Calculated properties

| Crystal | Symmetry | Method | Result | measured |
|---|---|---|---|---|
| In2O2(TeO3) | P2_1/c | HSE06 hybrid DFT | calculated direct band gap 4.12 eV; calculated band gap with SOC 4.07 eV | - |
| InGaO3 | Ibca | HSE06 hybrid DFT | calculated direct band gap 3.13 eV | InGaO3 (β-Ga2O3 type, C2/m): band gap 3.3 eV (approximate) |
| Lu6YIn5O18 | Cm | r²SCANh | calculated direct band gap 3.49 eV; calculated band gap with SOC 3.30 eV; D_calc 8.14 g/cm^3; ΔE vs. competing phases 50 meV/atom | - |
| La3InO6 | Cmc2_1 | HSE06 hybrid DFT | calculated direct band gap 4.42 eV | - |
| Ag2SnTe2S | Cmc2_1 | HSE06 hybrid DFT | calculated direct band gap 0.65 eV; calculated band gap with SOC 0.49 eV | - |
| Ga5As3Te3 | Pmm2 | HSE06 hybrid DFT | calculated direct band gap 0.36 eV; D_calc 5.42 g/cm^3; ΔE vs. competing phases 18 meV/atom | - |
| Cu4ZrTe4 | I-42m | r²SCANh | calculated direct band gap 2.22 eV; calculated band gap with SOC 1.90 eV; D_calc 6.32 g/cm^3; ΔE vs. competing phases 29 meV/atom | - |
| Lu2CdSe4 | Fd-3m | HSE06 hybrid DFT | calculated direct band gap 1.52 eV; calculated band gap with SOC 1.35 eV | - |
| aluminum nitride | - | r²SCANh | calculated direct band gap 5.67 eV; D_calc 3.29 g/cm^3; ΔE vs. competing phases -1648 meV/atom | band gap 6.0 eV (hexagonal), density 3.255 g/cm³ (ceramic, 98-99.8% purity) |
| trigonal GST-147 | - | HSE06 hybrid DFT | calculated direct band gap 0.34 eV; calculated band gap with SOC 0.06 eV | GeSb4Te7 (amorphous): optical gap 0.5 eV (film, optical transmission) |
| CdAl4As4S | R3m | r²SCANh | calculated direct band gap 2.57 eV; calculated band gap with SOC 2.31 eV; D_calc 3.96 g/cm^3; ΔE vs. competing phases -12 meV/atom | - |
| Na5BaI7 | Cmcm | HSE06 hybrid DFT | calculated direct band gap 4.53 eV; calculated band gap with SOC 4.04 eV | - |
| thallium fluoride | Pbcm | HSE06 hybrid DFT | calculated direct band gap 3.87 eV | - |
| ScSbS3 | R-3m | r²SCAN+rVV10 | calculated direct band gap 1.39 eV | - |
| vysotskite (PdS) | P42/m | HSEsol | calculated direct band gap 1.15 eV; calculated band gap with SOC 0.89 eV; D_calc 6.88 g/cm^3 | band gap 1.6 eV, band gap 1.6 eV (approximate, n-type), density 6.6 g/cm³ (B34) |
| ordered GeTe0.75S0.25 | R3m | HSE06 hybrid DFT | calculated direct band gap 0.35 eV; calculated band gap with SOC 0.31 eV | - |
| paraguanajuatite (bismuth selenide) | - | HSE06 hybrid DFT | calculated direct band gap 0.83 eV | band gap 0.27 eV (tetradymite, 298 K) |
| Sr2MgTeO6 | C2/m | HSE06+D3 | calculated direct band gap 5.02 eV; calculated band gap with SOC 5.02 eV; D_calc 5.84 g/cm^3; ΔE vs. competing phases -73 meV/atom | - |
| pyrochlore yttrium dititanate | Fd-3m | HSE06 hybrid DFT | calculated direct band gap 4.52 eV; calculated band gap with SOC 4.50 eV | - |
| La3Cu3Bi4 | I-43d | HSE06 hybrid DFT | calculated direct band gap 0.59 eV; calculated band gap with SOC 0.25 eV | - |
| β-tin monosulfide | Cmcm | HSE06 hybrid DFT | calculated direct band gap 1.11 eV; calculated band gap with SOC 0.55 eV | SnS (orthorhombic puckered-layer (Pmcn), Pnma): smallest direct gap 1.28 eV (300 K, polarized reflection/transmission); SnS (orthorhombic, Pnma): band gap 1.07 eV (ceramic) |
| Ag2Ga2Se3S | C2 | HSE06+D3 | calculated direct band gap 1.75 eV; D_calc 5.62 g/cm^3; ΔE vs. competing phases 2 meV/atom | - |
| ordered Hg0.25Zn0.75S | P-43m | HSE06 hybrid DFT | calculated direct band gap 2.44 eV | - |
| CuHg2GaSe4 | I-42m | HSE06 hybrid DFT | calculated direct band gap 0.51 eV; calculated band gap with SOC 0.41 eV; D_calc 6.89 g/cm^3; ΔE vs. competing phases 16 meV/atom | - |